First-principles data

formula & symmetry & system & functional & calculated energy gap [eV] & observed \\
\hline
Sr2FeTeO6 & I4/m, No. 87 & - & DFT-HSE06 & 0.00 & - \\
Cd2SiMoO7 & Cm, No. 8 & - & DFT-HSE06 & 3.71 & - \\
Y3Si6N11 & P4bm, No. 100 & +2% uniaxial strain parallel to [001] & HSE06@PBE & 4.38 & - \\
Ta2O5 & Pmm2, No. 25 & -2% equibiaxial strain in (001) & PBE0@PBE & 4.59 & unstrained Ta2O5 (Amm2): band gap 4.0 eV (powder, diffuse reflectance) \\